Rb5Li6B11O22 (C2): theory against experiment

Volume. Calculations give 12.98 Å³/atom with BEEF-vdW, 12.42 Å³/atom with optB88-vdW, 12.17 Å³/atom with HSEsol, 12.15 Å³/atom with r2SCAN+D3, 12.53 Å³/atom with DFT-HSE06, 12.7 Å³/atom with AM05, 13.2 Å³/atom with BLYP, 12.37 Å³/atom with DFT-r2SCAN, 12.57 Å³/atom with revPBE+D3, 12.9 Å³/atom with DFT-PBE, 12.77 Å³/atom with B3LYP, 12.51 Å³/atom with PBE0, 11.71 Å³/atom with DFT (LDA) and 12.4 Å³/atom with DFT-PBEsol. In the lab it is 12.34 Å³/atom (153 K, diffraction).